crystal & symmetry & system & measured & functional & remark & result \\
\hline
Sn3P4 & P-43m & - & - & DD-RSH-CAM & - & calculated Eg (direct) 1.454 eV; median photon energy hν for optical transitions 4.139 eV \\
TiNbCo2Cu & Cmmm & - & - & HISS & - & density of states within about 0.4 eV of the Fermi energy 0.473 states/eV per atom \\
BaPb3 & R-3m & (0001) plane strained biaxially by +1.6% & - & PBEsol+D3 & - & density of states within about 0.4 eV of the Fermi energy 0.519 states/eV per atom \\
LiLa2CuO2S2 & P-4m2 & - & - & PBEsol+U & - & calculated energy gap 2.5 eV \\
LaKF4 & P4/mmm & - & - & WC & doubtful & harmonic mean of the directional hole effective masses 2.645 mₑ \\
NiVO4 & Imma & (001) plane strained biaxially by -2.4% & - & CHGNet 0.3.0 (machine-learned potential) & - & volume 10 Å^3/atom \\
MnCoF6 & R-3 & - & - & DFT (PBEsol) & not the ground state; without LO-TO splitting & ω_max(Γ) 556 1/cm \\
L12 Fe3Ga & - & -1% [110] uniaxial strain & - & DFT (PBEsol) & - & net magnetization 1.7 μB per atom \\
As2S3O2 & C2/c & - & - & r2SCAN+D3(BJ) & doubtful & density of states within about 0.4 eV of the Fermi energy 0.246 states/eV per atom \\
Ba2SnTiO6 & Fm-3m & -4.5% [110] uniaxial strain & - & DFT (PBEsol) & - & ΔE vs. the undeformed cell 24.31 meV atom⁻¹; stress along the uniaxial loading direction (positive for tension) -13.08 GPa \\
titanium(III) oxyfluoride & P41212 & in the unit cell of VOF & - & DFT (PBEsol) & - & calculated energy gap 0.0 eV \\
NbCo2 & P63/mmc & - & - & WC & - & density of states within about 0.4 eV of the Fermi energy 1.470 states/eV per atom; spin polarization near the Fermi level -5.34 %; max. atomic spin moment ms 0.484 μB \\
PbReF6 & R-3 & - & - & SevenNet-l3i5 (machine-learned potential) & - & volume 19 Å^3/atom \\
Pd5P & Cmme & - & - & DFT (PBEsol) & - & volume 14 Å^3/atom \\
C2H8N2 & P21/c & under 3 GPa & - & HSE06+D3 & doubtful & harmonic mean of the directional hole effective masses 1.047 mₑ \\
Hf3Si3N8 & C2 & - & - & DFT (r2SCAN) & - & E_f -1.5 eV per atom \\
MoCr3Al2C2 & P3m1 & (10-10) plane strained biaxially by +0.5% & - & DFT (PBEsol) & - & volume 11 Å^3/atom \\
MnFe3 & R-3m & - & - & SCAN & doubtful: the run may have ended in a false, metastable or unconverged electronic or spin state & net magnetization 1.9 μB per atom \\
PtPdNiGa & Pmmm & - & - & hybrid DFT (HSE06) & - & calculated energy gap 0.0 eV \\
tritin tetroxide & P21/c & - & - & hybrid DFT (HSE06) & - & calculated Eg (direct) 2.777 eV \\
BeCu2I4 & I-42m & - & - & hybrid DFT (HSE06) & - & calculated energy gap 3.6 eV \\
InB5N3P3 & Cm & on the lattice of GaB5N3P3 & - & DFT (PBEsol) & - & density of states within about 0.4 eV of the Fermi energy 0.163 states/eV per atom \\
NaGaAs & C2/m & - & - & PET-OMat-S (machine-learned potential) & - & K0 31 GPa \\
AlNi2Cu5 & C2/m & under 20 GPa & - & DFT (r2SCAN) & - & density of states within about 0.2 eV of the Fermi energy 0.350 states/eV per atom \\
Ni3Pd2CuSn2 & Pm & on the lattice of Ni3Au2CuSn2 & - & DFT (r2SCAN) & - & average distance from each atom to its closest neighbor 2.609 Å; mean Pd-site bond distance (CN = 12) 2.780 Å \\
Fe6GaAl & P4/mmm & - & - & DFT (PBEsol) & without LO-TO splitting & ω_max(Γ) 360 1/cm \\
NdZnPO & R-3m & - & saturation moment per atom 0.42 μB (trigonal rhombohedral bilayer triangular lattice, single crystal, in a saturating field, magnetization) & DFT (PBEsol) & - & net magnetization 0.8 μB per atom \\
MoInO4 & Cmmm & - & - & RPA@r2SCAN & - & E_f -1.9 eV per atom \\
ordered Mg2SI1.5Br0.5 & Cm & - & - & PET-OMat-S+D3(BJ) (machine-learned potential) & - & polycrystalline shear modulus in the Voigt-Reuss-Hill approximation 14.67 GPa; Young's modulus E in the Hill approximation 37.70 GPa; νH 0.284 \\
PbBi2Te2Se2 & P2/m & +3% uniaxial deformation along [100], cell otherwise fixed & - & r2SCAN+rVV10 & - & me* 0.22 mₑ \\
Ni3CuAl2 & P3m1 & +2.4% biaxial strain in the (11-20) plane & - & DFT (r2SCAN) & - & density of states within about 0.2 eV of the Fermi energy 0.718 states/eV per atom; average in-plane stress (tensile positive) 6.864 GPa \\
LaFCl2 & R3m & under 2 GPa & - & rev-vdW-DF2 & - & me* 1.35 mₑ \\